formula; space group; system; method; remark; result; measured
trigonal Hf1 La1 Nb1 O6; P-31c, No. 163; (0001)-plane biaxial strain: -0.5%; HSE12+SOC; -; computed minimum direct band gap 5.893 eV; -
rhombohedral Rb1 Te2 Y1; R-3m, No. 166; -; DFT-r2SCAN; -; computed minimum direct band gap 2.588 eV; -
orthorhombic Ba1 Se4 Tl2; Cccm, No. 66; -; rev-vdW-DF2; -; computed minimum direct band gap 1.042 eV; -
cubic O8 Si1 Sr6; Fm-3m, No. 225; -; DFT-HSE06; -; computed minimum direct band gap 3.202 eV; -
anatase (TiO2); -; (100)-plane biaxial strain: +2%; DFT-PBEsol; -; computed minimum direct band gap 2.400 eV; unstrained TiO2 (anatase, I41/amd): smallest direct gap = 3.5 eV
tetragonal ordered Rb1.5K0.5Se; P-4m2, No. 115; -; HSEsol; -; computed minimum direct band gap 2.642 eV; -
monoclinic I3 P1 Zn3; Pm, No. 6; uniaxial [100] strain of -3.6%, laterally clamped; HSE03; -; computed minimum direct band gap 2.845 eV; -
trigonal Be1 Mg1 Se3 Zn1; P3m1, No. 156; -; DFT-HSE06; -; computed minimum direct band gap 3.220 eV; -
MgGeP2; I-42d; +1% biaxial strain in the (100) plane; mTASK; -; computed minimum direct band gap 2.780 eV; unstrained MgGeP2 (sphalerite, F-43m): band gap = 2.0 eV
rhombohedral Al4 As3 In3 P4; R3m, No. 160; -; optB88-vdW; -; computed minimum direct band gap 0.670 eV; -
trigonal Cd1 Te1; P3m1, No. 156; -; GW (G0W0@PBE); -; computed minimum direct band gap 1.456 eV; Cd1 Te1 (zinc blende, F-43m): band gap = 1.5 eV
monoclinic Au1 O4 P1; C2/c, No. 15; -; DFT (LDA); -; computed minimum direct band gap 1.995 eV; -
rhombohedral Cu1 Ga1 S2; R-3m, No. 166; -; DFT-PBEsol; -; computed minimum direct band gap 1.370 eV; Cu1 Ga1 S2 (I-42d): band gap = 2.4 eV
tetragonal Ge1 Mg2 P4 Si1; I-4, No. 82; -; SCAN0; -; computed minimum direct band gap 2.892 eV; -
inverse spinel Mg2TiO4; Imma, No. 74; -; DD-r2SCANH; -; computed minimum direct band gap 5.430 eV; -
tetragonal Cs1 Li1 O2 Zn1; I-4m2, No. 119; -; WC; -; computed minimum direct band gap 2.493 eV; -
tetragonal Be1 Hg4 Se5; I-4, No. 82; ε_biax = +2% in the (001) plane, all other strains zero; DFT-HSE06; -; "computed minimum direct band gap 0.487 eV; strain energy Es 7.351 meV atom⁻¹; mean in-plane stress (negative in compression) 2.154 GPa"; -
hexagonal Y2O3; P-3m1, No. 164; -; LC-ωPBE; -; computed minimum direct band gap 11.59 eV; Y2O3 (Ia-3): band gap = 5.6 eV (approximate)
tetragonal C2 Si1 Ti1; P-4m2, No. 115; +1.6% [100] uniaxial strain; N12-SX; -; computed minimum direct band gap 1.839 eV; -
vacancy-ordered double perovskite Rb2SnCl6; -; +2% [001] uniaxial strain; evGW0@r2SCAN; -; computed minimum direct band gap 5.733 eV; unstrained Rb2SnCl6 (Fm-3m): optical gap = 4.42 eV (powder, diffuse reflectance)
tetragonal O3 S1 Zn4; I-42m, No. 121; P = 4 GPa; DD-r2SCANH; -; computed minimum direct band gap 3.056 eV; -
tetragonal Br1 Cl5 Cs2 Po1; I4mm, No. 107; (100)-plane biaxial strain: +2%; DFT-r2SCAN; -; computed minimum direct band gap 3.668 eV; -
Ruddlesden–Popper Sr3Ti2O7; I4/mmm, No. 139; -; GW (G0W0@r2SCAN); -; computed minimum direct band gap 4.012 eV; -
tetragonal ordered Cd0.5Hg0.5S; I-42d, No. 122; -; HSEsol; -; computed minimum direct band gap 1.090 eV; -
KLaGeF6; P3; -; DFT-HSE06; -; "computed minimum direct band gap 6.782 eV; orientationally averaged effective hole mass (harmonic average) 2.924 m_0; shear modulus (VRH average) 21.17 GPa; modulus of elasticity (Hill average) 53.40 GPa; elastic tensor component C11 62.26 GPa; elastic tensor component C12 21.17 GPa"; -
rhombohedral Al2 C1 N1 O1 Sc1; R-3m, No. 166; -; M11; doubtful: the k-mesh, or the interpolation on it, may be too coarse; computed minimum direct band gap 9.007 eV; -
cubic As1 Ba1 O3; Fm-3m, No. 225; -; PBEsol+D3; -; computed minimum direct band gap 1.677 eV; -
cubic Ag1 Ba1 Bi1 Sr1; F-43m, No. 216; -; DFT-HSE06; -; computed minimum direct band gap 0.721 eV; -
RbAgSe; P4/nmm; on the lattice of RbNaSe; CAM-B3LYP; -; computed minimum direct band gap 3.859 eV; -
trigonal F6 Ga1 Nb1; P312, No. 149; -; HSE03; -; computed minimum direct band gap 3.960 eV; -
triclinic Ba1 Cu2 Ge1 S3 Se1; P1, No. 1; -; DFT-r2SCAN; -; computed minimum direct band gap 1.036 eV; -
orthorhombic Au2 Bi1 Na4 P1; Amm2, No. 38; -; DFT (LDA); doubtful: the gap is so narrow that the bands may be crossed or inverted; computed minimum direct band gap 0.185 eV; -